First-principles data

With B3LYP, we obtain for Ta₁₆PdBa₇O₄₈ in C2 (NSP calculation) an average volume per atom of 16.1 Å^3/atom. As measured, TiS3 (P21/m) has a volume of 18.12 Å³/atom (293 K, diffraction). Calculations on titanium trisulphide in P2₁/m (NSP calculation) with r²SCAN+rVV10 yield an average volume per atom of 18.6 Å^3/atom. With r²SCAN+rVV10, we obtain for InZn₂AgPo₄ in I4̄2m an average volume per atom of 33.8 Å^3/atom. With r2SCAN, we obtain for NiFeTi₄ in F4̄3m an average volume per atom of 15.0 Å^3/atom.